First-principles data

WC predicts that Pt3 Ta1 in Pm3̄m (+2% biaxial strain parallel to (110)) has a volume per atom of 15.8 Å^3/atom. In experiments on unstrained Pt3 Ta1 (Pmmn), the volume is 15.39 Å³/atom (diffraction).

DFT-HSE06 gives Hf1 O9 Pb3 Ti2 in Pm a calculated electronic band gap of 3.30 eV.

DFT-PBEsol gives Co1 Fe4 Nb1 in F4̄3m (remark: without LO-TO splitting) a highest Γ-point phonon frequency of 426 cm⁻¹.

DFT-r2SCAN gives Be1 Hg4 Se5 in I4̄ a heat of formation of -0.36 eV per atom.

M06-SX gives Mg1 Pd1 Zn1 Zr1 in F4̄3m a density of states N(E) averaged over approximately E_F ± 0.2 eV of 0.329 states/eV per atom and a mean Fermi speed of 6.035 10⁵ m/s.

SevenNet-0 (machine-learned potential) predicts that zinc metagermanate (ZnGeO₃) in Amm2 has a shear modulus (VRH average) of 34.77 GPa, a Young's modulus (Voigt–Reuss–Hill average) of 91.96 GPa, a Poisson's ratio ν_H in the Hill approximation of 0.322, a longitudinal sound velocity v_l (polycrystalline) of 5.631 km/s, a polycrystalline transverse sound velocity of 2.883 km/s and a θ_D from the mean sound velocity of 391.9 K.

DFT-HSE06 predicts that triiron boride (Fe₃B) in I4̄2m (+1.5% biaxial strain parallel to (001)) has a density of states N(E) averaged over approximately E_F ± 0.4 eV of 0.312 states/eV per atom, a spin polarization near the Fermi level of -35.40 % and a maximum spin magnetic moment on a single atom of 2.928 μB.

DFT-PBEsol gives Cu3InS6 in Cmmm a volume per atom of 17.8 Å^3/atom.